At the LDA level, MoTi₂Hf₃N₆ in P6̄2m, No. 189 shows a density of 11.11 g cm⁻³, an avg. NN distance rNN of 2.148 angstrom, a cell parameter a of 5.143 angstrom, a length of lattice vector c of 5.293 angstrom, an average distance d_avg from Ti to the 6 nearest atoms of 2.132 angstrom and an average distance d_avg from Mo to the 6 nearest atoms of 2.142 angstrom. According to PW91, the (100) facet of GaTlSeTe in P4/mbm, No. 127 (4.2 Å film) has a calculated direct gap Eg,dir of 1.054 eV. At the r²SCAN+SOC level, the Zn(Si) defect in AlY₂Si₂ in C2/m, No. 12 (1 in 14) (remark: doubtful: it includes the strain energy of another functional's geometry) shows a ΔE_sub of 0.99 eV. At the r²SCAN+D3(BJ) level, Zn substituting for Al (site 4 of 4) in Al4Se3S in P3m1 (1 in 16) shows a ΔE_sub of 1.21 eV. According to r2SCAN, the In(Sn) defect in SnGeO₄ in I4̄m2, No. 119 (1 in 5) has a total magnetic moment per cell of 1 μ_B and a largest atomic spin magnetic moment of 0.152 μ_B. According to LAK, the (11-20) surface of MgBe2As2 in P-3m1 (7.5 Å film) has a conduction band minimum below the vacuum level of 3.46 eV. In the lab, MgGeN2 (Pna21) shows a band gap of 4.28 eV (film, optical transmittance). At the LDA level, wurtzite-derived magnesium germanium nitride shows a calculated direct gap Eg,dir of 2.621 eV. As measured, bulk SnSe (phase not stated) has a band gap of 0.9 eV (indirect, bulk). At the WC level, the (001) facet of rock-salt tin selenide in Fm3̄m, No. 225 (15.0 Å film) (remark: doubtful: the gap is so narrow that the bands may be crossed or inverted) shows a calculated bandgap energy of 0.12 eV.